crystal; space group; system; theory; remark; result; experiment
VSn2PtS8; No. 10; -; HSE06; doubtful: the run may have ended in a false, metastable or unconverged electronic or spin state; maximum spin magnetic moment on a single atom 1.636 μB; -
IrSn8; No. 189; -; PBEsol; -; volume per atom 25.1 Å³/atom; -
Ge3Cl8; No. 219; -; rVV10; -; calculated band gap 2.81 eV; -
YSe (yttrium monoselenide); No. 216; -; LDA; -; "D(E) averaged from about 0.2 eV below to about 0.2 eV above E_F 0.625 states/eV per atom; ⟨v_F⟩ 5.066 10⁵ m/s; arithmetic mean of the Voigt and Reuss shear moduli 5.85 GPa; VRH-averaged elastic modulus E 17.00 GPa; Poisson's ratio ν_H in the Hill approximation 0.453; polycrystalline longitudinal elastic wave velocity v_l 3.858 km/s"; -
InNbP2O8; No. 12; under 9 GPa; Hartree-Fock; -; median energy of optical transitions 13.88 eV; -
Ca2YSe3; P-3m1; -; TM; -; enthalpy of formation -2.02 eV atom⁻¹; -
PbGe2SSe2; No. 44; under 6 GPa; WC; -; "power reflection coefficient at 589 nm 61.35 %; absorption index k at 589 nm 3.784; n at 193 nm 1.168; absorption index k at 193 nm 1.793"; -
CoTiO3; R-3; -; PBEsol; not the ground state; maximum spin magnetic moment on a single atom 2.410 μB; ordered moment 3.08 μB (for Co, at 1.5 K, by neutron diffraction, on a powder)
TiNbMo14; No. 65; under uniaxial strain of +3% in the [001] direction; r2SCAN; -; volume per atom 16.0 Å³/atom; -
Pb2ZrSnO6; No. 25; -; SevenNet-l3i5+D3(BJ) (machine-learned potential); -; wavenumber of the lowest-lying optical phonon at the Brillouin zone centre (negative if imaginary) -94.19 cm-1; -
YCu2As2Te2O4; No. 139; -; rev-vdW-DF2; -; enthalpy of formation -1.31 eV atom⁻¹; -
Sc2FeAl4Ge2; No. 139; -; r2SCAN; -; "elastic modulus C33 202.6 GPa; elastic modulus C44 55.83 GPa; Poisson's ratio ν_H in the Hill approximation 0.249; polycrystalline longitudinal elastic wave velocity v_l 6.504 km/s; S-wave velocity of the polycrystalline material 3.760 km/s; θ_D from elastic constants 483.8 K"; -